NaLuS2 (sodium lutetium sulfide) in R-3m, No. 166, with r2SCAN cell and atomic positions
functional: DD-RSH-CAM with spin-orbit coupling
computed least direct gap: 5.02 eV

K3SmAs2S8 in C2/c, No. 15
functional: optB86b-vdW
volume: 27.0 Å³ per atom
experimental value: volume 27.49 Å³/atom (220 K, diffraction)